Simulation summary

| formula | space group | system | measured | method | result |
|---|---|---|---|---|---|
| 4H-silicon carbide | - | (10-10) facet, H-terminated 5.3 Å slab | bulk SiC (cubic, F-43m): smallest direct gap 6.0 eV (300 K) | r2SCAN | calculated smallest direct gap 3.588 eV |
| GaAl2N3 | P31m | (10-10) surface, 9.4 Å film | GaAl2N3 (alloy, P63mc): band gap 4.87 eV (film, optical transmittance and reflectance) | HSE06 | calculated smallest direct gap 3.850 eV |
| MgPbSe2 | C2/m | (100) surface, 4.0 Å film | - | HSE06 | calculated smallest direct gap 3.011 eV |
| ordered In0.8Al0.2P0.8Sb0.2 | I-4m2 | (1 0 0) facet, thickness t = 8.4 Å | - | HSEsol+SOC | calculated smallest direct gap 1.316 eV |
| BiGaCsH | P3m1 | - | - | HSE06 | calculated smallest direct gap 0.397 eV; hole mass (harmonic mean over directions) 0.059 m_e |
| MgCa2O3 | P-3m1 | (11-20) facet, thickness t = 4.9 Å | - | PBEsol | calculated smallest direct gap 1.676 eV |
| InAgMg2Se4 | Cm | (0 1 0) facet, thickness t = 10.6 Å | - | HSE06 | calculated smallest direct gap 1.950 eV |
| ordered Ga0.2Al0.8As | I-4m2 | (1 0 0) facet, thickness t = 4.0 Å | - | HSE06 | calculated smallest direct gap 2.726 eV |
| Zn2BeSeTe2 | P3m1 | (11-20) facet, thickness t = 4.1 Å | - | HSE06 | calculated smallest direct gap 3.599 eV |
| Si2CSn | Fmm2 | (1 0 0) facet, thickness t = 12.8 Å | - | HISS | calculated smallest direct gap 1.487 eV |
| strontium zinc oxide | Pnma | (0 1 0) facet, thickness t = 6.6 Å | SrZnO2 (Pnma): band gap 3.95 eV (nanostructure, optical absorption edge) | HSE12 | calculated smallest direct gap 3.582 eV |
| ordered HfS0.5Se1.5 | Pmn2_1 | nanosheet, 1-layer-thick film | bulk HfS0.5Se1.5 (alloy, P-3m1): band gap 1.35 eV (300 K, optical absorption edge) | mTASK | calculated smallest direct gap 1.655 eV |
| Sn2CdO2Br2 | C2/m | nanosheet, layer count 2 | - | HSE12s | calculated smallest direct gap 3.013 eV |
| Ga2GeSe | I-42d | - | - | HISS | calculated smallest direct gap 1.442 eV |
| SrLi2Se2 | P-3m1 | (11-20) facet, thickness t = 8.6 Å | - | HSE12s | calculated smallest direct gap 3.528 eV |
| InGa3N4 | I-42m | (100) surface, 6.9 Å film | In0.25Ga0.75N (alloy, wurtzite, P63mc): band gap 2.71 eV (film, spectroscopic ellipsometry) | HSE06 | calculated smallest direct gap 0.972 eV |
| PtNiSb4 | P2/m | (110) surface, 6.3 Å film | - | HSE06 | calculated smallest direct gap 0.636 eV |
| Mg2BN2Br | C2/c | (001) surface, 12.2 Å film | - | HSE06 | calculated smallest direct gap 4.271 eV |
| CsRbTlBi | Imm2 | - | - | HISS | calculated smallest direct gap 0.904 eV |
| Ca2AlBiO6 | P21/c | (010) surface, 11.1 Å film | - | HSE06 | calculated smallest direct gap 2.052 eV |
| Sn2HfSe6 | R-3 | - | - | HSE06+D3 | calculated smallest direct gap 1.263 eV |
| lithium chloride | - | (110) slab, ~12 Å thick, outermost Li replaced by Cu | - | N12-SX | calculated smallest direct gap 4.444 eV |
| CdZn2Te3 | Cmc2_1 | (1 0 0) facet, thickness t = 6.6 Å | - | PBEsol | calculated smallest direct gap 2.237 eV |
| FrAsH | C2/m | (0 1 0) facet, thickness t = 11.5 Å | - | HSE06 | calculated smallest direct gap 0.628 eV |
| γ-InSe | R3m | sheet, 2 layers | bulk InSe (rhombohedral, R3m): smallest direct gap 1.35 eV | HSE06+D3 | calculated smallest direct gap 1.862 eV; hole mass (harmonic mean over directions) 3.572 m_e |
| ordered MoS1.4Se0.2Te0.4 | Cm | nanosheet, 1-layer-thick film | - | HISS | calculated smallest direct gap 2.002 eV |
| ordered Sc0.5Ga0.5N | R-3m | - | - | PBEsol | calculated smallest direct gap 2.824 eV |
| Na2AgCl3 | I4/mmm | (001) surface, 8.3 Å film | - | HSE06 | calculated smallest direct gap 5.006 eV |
| LuLiSTe | P3m1 | (11-20) facet, thickness t = 6.1 Å | - | HSE06 | calculated smallest direct gap 2.671 eV |
| Na3Fr2I5 | C2/m | (0 1 0) facet, thickness t = 7.4 Å | - | PBEsol | calculated smallest direct gap 2.783 eV |
| SnPb4S5 | C2/m | - | - | HISS+SOC | calculated smallest direct gap 0.303 eV |
| KTlCu2Cl4 | I222 | (100) surface, 11.0 Å film | - | r2SCAN | calculated smallest direct gap 2.774 eV |